Simulation summary

Formula; Space group; Case; Method; Remark; Result; lab value
Cr2Nb4C3; P-3m1; -; GGA-PBE; -; mean atomic volume 12.8 Å³ per atom; -
HfSnS4; Cmmm; -1.5% biaxial strain in the (001) plane; WC; -; D(E) averaged from about 0.2 eV below to about 0.2 eV above EF 0.108 states/eV per atom; -
HfMoS4; P-6m2; -; PBE+D3(BJ); -; frequency of the lowest Γ-point optical mode (negative values denote imaginary frequencies) 24.59 1/cm; -
GeBi2Sb2S7; P-3m1; -; rev-vdW-DF2; -; mean atomic volume 24.3 Å³ per atom; -
zinc-blende AlP; F-43m; -; HSE06@PBE; -; calculated band gap 2.31 eV; band gap = 2.45 eV (300 K)
cubic Ga4SbAs3; #215; -; GGA-PBE; -; formation enthalpy -0.28 eV atom⁻¹; -
monoclinic La2CdVO6; #14; -; PBE+U; -; mean atomic volume 13.7 Å³ per atom; -
hexagonal Gd2Ir12Sb7; #174; -; PBE+U; -; "cell parameter a 10.57 Å; unit-cell parameter c 4.128 Å"; -
tetragonal rutile vanadium dioxide; -; -2.4% equibiaxial strain in (110); GGA-PBEsol; -; magnetization M 0.30 μB per atom; -
rhombohedral HfNbCN; #160; +1.5% equibiaxial strain in (0001); PET-MAD-S 1.6 (machine-learned potential); -; mean atomic volume 11.8 Å³ per atom; -
titanium dioxide-II; #60; -1.5% strain along [001], no Poisson relaxation; GFN1-xTB (tight binding); without LO-TO splitting; ω_max(Γ) 719 1/cm; unstrained TiO2 (rutile, P42/mnm): highest zone-centre phonon = 826 cm⁻¹ (Raman)
orthorhombic PbTaCSn; #25; -; GGA-PBE; -; mean atomic volume 24.3 Å³ per atom; -
orthorhombic InB7N8; #35; -; rev-vdW-DF2; -; "cell parameter a 5.327 Å; b-axis lattice constant 12.81 Å; unit-cell parameter c 4.582 Å; mass density 3.214 g/cm3; nearest-neighbor distance averaged over all atoms 1.495 Å; shortest In–neighbor distance in the first coordination shell 1.865 Å"; -
AgInCr2O8; I-4; +1.6% biaxial strain in the (001) plane, other dimensions held; GGA-PBE; doubtful; "strain-induced change in total energy 3.624 meV/atom; average in-plane stress (σxx + σyy)/2 (tensile > 0) 3.337 GPa"; -
CaSrZr2O6; Cmmm; -; rigid-ion Morse (force field); -; "arithmetic mean of the Voigt and Reuss shear moduli 98.66 GPa; isotropic Young's modulus in the Voigt–Reuss–Hill (VRH) scheme 247.9 GPa; total-energy difference E − E_Amm2 -39.32 meV/atom"; -
antifluorite sodium selenide; #225; uniaxial strain ∥ [001]: +1%; MACE-MPA-0 (machine-learned potential); -; "strain-induced change in total energy 0.332 meV/atom; axial stress under uniaxial loading (tensile positive) 0.399 GPa"; -
In2SeS; P-6m2; -; MACE-MPA-0+D3(BJ) (machine-learned potential); without LO-TO splitting; ω_max(Γ) 290 1/cm; -
NbN; P63mc; -; GGA-PBEsol; -; formation enthalpy -0.92 eV atom⁻¹; NbN (phase not stated): formation enthalpy = -59 kcal/mol (298 K)
tetragonal Na2VGeO5; #129; -; r²SCAN; -; magnetization M 0.11 μB per atom; -
boron phosphide; -; freestanding sheet; GFN1-xTB (tight binding); -; frequency of the lowest Γ-point optical mode (negative values denote imaginary frequencies) -232.3 1/cm; -
tetragonal GeSc2Se2Te2; #119; under 4 GPa; GGA-PBEsol; -; volumetric change -5.844 %; -
monoclinic OsIrS4; #10; -; r²SCAN; -; D(E) averaged from about 0.2 eV below to about 0.2 eV above EF 0.846 states/eV per atom; -
orthorhombic Ba2SrTi3O9; #35; -3.6% equibiaxial strain in (010); rigid-ion Morse (force field); doubtful; "strain-induced change in total energy 38.33 meV/atom; average in-plane stress (σxx + σyy)/2 (tensile > 0) -14.31 GPa"; -
orthorhombic HfTiV2O8; #21; -; GGA-PBEsol; -; "mass density 5.450 g/cm3; nearest-neighbor distance averaged over all atoms 1.915 Å; cell parameter a 5.347 Å; b-axis lattice constant 9.713 Å; unit-cell parameter c 5.353 Å; average distance from the V site to its 6 nearest neighbors 1.924 Å"; -
rhombohedral SnAs2Se2Te2; #160; -; SevenNet-l3i5 (machine-learned potential); doubtful: it includes the strain energy of another functional's geometry; formation enthalpy -0.14 eV atom⁻¹; -
W4MoN5; Cm; at 12 GPa; CHGNet 0.3.0 (machine-learned potential); -; mean atomic volume 10.0 Å³ per atom; -
antiperovskite CdCNi3; -; -; LDA; -; frequency of the lowest Γ-point optical mode (negative values denote imaginary frequencies) 128.2 1/cm; -
trigonal WMoS2Se2; #156; +2% equibiaxial strain in (0001); PET-OMat-S+D3(BJ) (machine-learned potential); -; mean atomic volume 19.2 Å³ per atom; -
orthorhombic OsRuB4; #25; -; GGA-PBEsol; -; "cell parameter a 2.857 Å; b-axis lattice constant 4.649 Å; unit-cell parameter c 4.042 Å; mass density 10.35 g/cm3; nearest-neighbor distance averaged over all atoms 1.932 Å; shortest Ru–neighbor distance in the first coordination shell 2.160 Å"; -
scheelite-type sodium perrhenate; -; +3.6% equibiaxial strain in (001); GGA-PBEsol; -; "cell parameter a 5.577 Å; unit-cell parameter c 11.22 Å; mass density 5.199 g/cm3; nearest-neighbor distance averaged over all atoms 1.871 Å; shortest O–neighbor distance in the first coordination shell 1.752 Å; first-shell O bond distance (max.) 1.752 Å"; unstrained NaReO4 (I41/a): a = 5.372, c = 11.741 Å (295 K, neutron powder diffraction), density = 5.39 g/cm³ (298 K)
cubic Na4BrCl3; #221; +4.5% equibiaxial strain in (001); r2SCAN+D3(BJ); -; "strain-induced change in total energy 21.31 meV/atom; average in-plane stress (σxx + σyy)/2 (tensile > 0) 2.564 GPa"; -
trigonal InB2N2P; #156; -; LDA; -; mean atomic volume 10.7 Å³ per atom; -